Computed values

We ran r2SCAN on the (001) surface of Zn8MnTa15N32 in P1 and found that its surface formation energy is 1.31 J/m^2.
We ran r2SCAN+U on Cr6O11 in P-1 and found that its magnetic moment per atom is 0.82 μB/atom.
We ran r2SCAN on the (101) surface plane of orthorhombic ZrGe (zirconium monogermanide) in Cmcm, no. 63 and found that its surface formation energy is 1.19 J/m^2.
We ran r2SCAN on rhombohedral La2SnAs in R-3m, no. 166 and found that its shear modulus is 25 GPa and its Young's modulus of elasticity is 65 GPa.
When the (201) surface of La4N3F in Cmmm is calculated with r2SCAN+rVV10, the surface formation energy is 0.92 J/m^2.
When the orthorhombic KAg2NbSe4(140) surface in Ama2, no. 40 is calculated with r2SCAN+rVV10, the surface formation energy is 0.24 J/m^2.
When Ca2SnGeSi2O10 in P-1 is calculated with r2SCAN+U, scaled to measurement, the Mn²⁺ luminescence energy from r2SCAN+U is 2.06 eV.
When the chalcopyrite lithium gallium telluride(102) surface is calculated with r2SCAN+rVV10, the surface formation energy is 0.46 J/m^2.
When Tl2HgCl8 in C2/m is calculated with the study of doping limits (r2SCAN+rVV10, against HSE06's band edges), the n-type doping limit below the conduction band minimum is 0.58 eV.
In the lab, NaAsS2 (monoclinic, P21/c) shows a density of 2.86 g/cm³ (directly measured density). When NaAsS2 in R-3 is calculated with r2SCAN+rVV10, the crystal density is 2.84 g/cm^3, the energy above the convex hull of competing phases is 27 meV atom⁻¹ and the crystal binding energy relative to isolated atoms is 3.28 eV per atom.
We ran r2SCAN+rVV10 on orthorhombic CaB2C6 in Amm2, no. 38 and found that its cell volume per atom is 11.4 Å^3/atom.
When Ti3O5 (high-temperature monoclinic (anosovite-like), C2/m) is measured, the density is 4.11 g/cm³ (298 K, X-ray density, metastable at room temperature). We ran r2SCAN+U on alpha-trititanium pentoxide and found that its crystal density is 3.97 g/cm^3 and its energy above the convex hull of competing phases is 11 meV atom⁻¹.
When the orthorhombic Sc4Ni3Ir(010) surface in Pmmm, no. 47 (non-spin-polarized) is calculated with r2SCAN, the surface formation energy is 1.56 J/m^2.
We ran r2SCAN on tetragonal FeTaO4 (iron(III) tantalate) in I41md, no. 109 and found that its formation energy is -2.49 eV per atom.
When the hexagonal ThTiGe3(10-10) surface in P63/mmc, no. 194 is calculated with r2SCAN, the electron work function is 4.07 eV.
When monoclinic ZnWO4 (zinc tungstate) in P2/c, no. 13 is calculated with HSE06, the computed band-gap energy is 4.52 eV.
We ran r2SCAN on tetragonal Sc3In2Ga in P4/mmm, no. 123 and found that its elongation of the crystal's equilibrium form is 1.18, its ECS flatness is 1, its weighted surface energy γ̄ (Wulff shape) is 1.13 J/m^2, its energy of formation of a 5 nm nanocrystal is -0.384 eV per atom and its degree of sphericity of the equilibrium crystal habit is 0.91.
When GaO in P63/mmc (no spin) is calculated with HSE06, the formation energy is -1.51 eV per atom.
We ran HSE06, as a correction to r2SCAN+rVV10 on the sulvanite-type copper vanadium telluride(100) surface in P-43m, no. 215 and found that its HSE06 ionization potential is 4.61 eV and its E_vac − E_CBM (HSE06, most stable face) is 3.51 eV.
We ran r2SCAN on the orthorhombic Ba3Pt4Bi4(013) surface in Immm, no. 71 and found that its surface formation energy is 0.62 J/m^2.
We ran r2SCAN on the Al interstitial in cubic YZr3N4 in Pm-3m, no. 221 and found that its net cell magnetic moment change ΔM for one added Al atom is 0.00 μ_B.
When cubic HgIn2O4 in Fd-3m, no. 227 is calculated with r2SCAN, the crystal density is 8.21 g/cm^3, the energy above the convex hull of competing phases is 23 meV atom⁻¹ and the crystal binding energy relative to isolated atoms is 3.77 eV per atom.
As measured, CaO2 (tetragonal, I4/mmm) has a formation enthalpy of -156.4 kcal/mol (298 K). We ran r2SCAN on CaO2 in C2/c and found that its formation energy is -2.16 eV per atom.
We ran r2SCAN on cubic Sc2AgIn in Fm-3m, no. 225 and found that its computed band-gap energy is 0.00 eV.
We ran the study of adsorption in HSE06 (starting from r2SCAN's structures) on the (010) surface of HfTi2C3 in Immm and found that its hybrid-DFT (HSE06) adsorption energy for *H is -0.87 eV.
We ran PBEsol on rhombohedral Fe8Al3 in R-3m, no. 166 and found that its formation energy is -0.18 eV per atom.
We ran r2SCAN+rVV10 on tetragonal Ga4SnSb2Te in I-4, no. 82 and found that its crystal density is 5.51 g/cm^3, its energy above the convex hull of competing phases is 26 meV atom⁻¹ and its crystal binding energy relative to isolated atoms is 3.14 eV per atom.
We ran RPBE on the (10-11) surface of CeMg2Ni9 in R-3m and found that its DFT (RPBE) adsorption energy for O* is -1.55 eV, its ΔE_ads(OH) at the RPBE level is -1.32 eV and its RPBE adsorption energy of O relative to that of OH is -0.23 eV.
As measured, InGaS3 (P61) has a band gap of 2.73 eV (imaging spectroscopic ellipsometry). We ran G0W0 with spin-orbit coupling on orthorhombic InGaS3 in Cmc21, no. 36 and found that its computed band-gap energy is 3.01 eV.
We ran HSE06 with spin-orbit coupling where it matters, at 300 K on orthorhombic CuMgInTe3 in C2221, no. 20 (carriers: holes) and found that its HSE06 hole DOS mass is 0.70 m_0.
We ran r2SCAN on the B interstitial in orthorhombic CoAl4 in Cmmm, no. 65 and found that its single-atom boron binding energy in the host is -1.41 eV, its partial atomic volume of a single added B atom is 0.6 Å³ and its net cell magnetic moment change ΔM for one added B atom is 0.00 μ_B.
When interstitial C in MgSiAsP in I212121 is calculated with r2SCAN, against HSE06's band edges, the donor ionization energy is 1.09 eV, the acceptor transition level relative to the valence band maximum is 1.80 eV and the ionisation energy of the defect's deepest level with respect to the closer band edge is 0.80 eV.